Computed values

Experiment gives GaAs (F-43m) a volume of 22.59 Å³/atom (diffraction). DFT (PBEsol) predicts that zinc-blende GaAs (F-43m) has a volume of 22.6 Å³/atom.
Measurements on LaInO3 (Pnma) find a volume of 13.97 Å³/atom (295 K, diffraction). r²SCAN0 predicts that orthorhombic LaInO3 (Pnma) has a volume of 13.8 Å³/atom.
As measured, K2Si2O5 (Cc) has a volume of 15.15 Å³/atom (150 K, diffraction). r²SCAN+D4 predicts that potassium disilicate (Cc) has a volume of 15.1 Å³/atom.
In experiments on AgTaO3 (R3c), the volume is 12.10 Å³/atom (diffraction). hybrid DFT (HSE06) gives silver tantalate (R3c) a volume of 12.2 Å³/atom.
Experiment gives CuSe (P63/mmc) a volume of 19.31 Å³/atom (diffraction). DFT (PBEsol) gives klockmannite copper(II) selenide a volume of 19.4 Å³/atom.
Experiment gives Ta4AlC3 (P63/mmc) a volume of 12.64 Å³/atom (293 K, diffraction). DFT (r2SCAN) gives Ta₄AlC₃ MAX phase a volume of 12.7 Å³/atom.
As measured, Rb2CO3 (P21/c) has a volume of 17.98 Å³/atom (diffraction). optB86b-vdW gives rubidium carbonate (P2₁/c) a volume of 17.5 Å³/atom.
In experiments on GdSi (Pnma), the volume is 22.12 Å³/atom (diffraction). HSE06+D3 predicts that gadolinium monosilicide (Pnma) has a volume of 21.1 Å³/atom.
HSE06+D3 gives chromium aluminum carbide MAX phase a volume of 11.2 Å³/atom.
In experiments on Na2MoO4 (Fd-3m), the volume is 13.50 Å³/atom (298 K, diffraction). DFT (r2SCAN) predicts that alpha-sodium molybdate has a volume of 13.4 Å³/atom.
Measurements on Nd2CuO4 (I4/mmm) find a volume of 13.57 Å³/atom (293 K, diffraction). PBE+D3 gives T′-Nd2CuO4 (I4/mmm) a volume of 13.7 Å³/atom.
In experiments on HfCo2 (Fd-3m), the volume is 13.68 Å³/atom (diffraction). rVV10 gives C15 HfCo₂ (Fd3̄m) a volume of 13.6 Å³/atom.
In experiments on TiB2 (P6/mmm), the volume is 8.55 Å³/atom (diffraction). r²SCANh gives hexagonal titanium diboride a volume of 8.4 Å³/atom.
In the lab, Co3S4 (Fd-3m) shows a volume of 14.91 Å³/atom (diffraction). r²SCAN+rVV10 predicts that linnaeite (tricobalt tetrasulfide) has a volume of 14.9 Å³/atom.
When PtPb (P63/mmc) is measured, the volume is 21.49 Å³/atom (diffraction). PET-OMat (a learned potential that was trained on PBE), at its own relaxed structure and not DFT's gives PtPb (P63/mmc) a volume of 23.2 Å³/atom.
r²SCAN0 gives KB6 (Pm-3m) a volume of 10.6 Å³/atom.
HSEsol predicts that half-Heusler ErPdBi has a volume of 23.5 Å³/atom.
Measurements on CoCl2 (R-3m) find a volume of 21.09 Å³/atom (diffraction). DFT (r2SCAN) predicts that CdCl2-type cobalt(II) chloride has a volume of 21.7 Å³/atom.
Experimentally, Ag8SnSe6 (Pmn21) has a volume of 22.80 Å³/atom (diffraction). rev-vdW-DF2 gives β-Ag₈SnSe₆ (remark: it relaxed far from the starting structure) a volume of 23.0 Å³/atom.
When NaBF4 (Cmcm) is measured, the volume is 12.11 Å³/atom (diffraction). r²SCAN-L predicts that ferruccite (NaBF4) (Cmcm) has a volume of 11.6 Å³/atom.
rVV10 gives LiCu₃TiS₄ (P4̄3m) a volume of 18.6 Å³/atom.
In experiments on Li2Pd3B (P4332), the volume is 12.83 Å³/atom (diffraction). revPBE+D3 gives Li2Pd3B (P4332) a volume of 12.3 Å³/atom.
In experiments on MnCO3 (R-3c), the volume is 10.29 Å³/atom (295 K, diffraction). r²SCAN+U, at 300 K with vibrations predicts that rhodochrosite (manganese carbonate) (R3̄c) has a volume of 10.5 Å³/atom.
When Cs2HfF6 (P-3m1) is measured, the volume is 19.65 Å³/atom (diffraction). r²SCAN+rVV10 predicts that cesium hexafluorohafnate (P3̄m1) has a volume of 18.8 Å³/atom.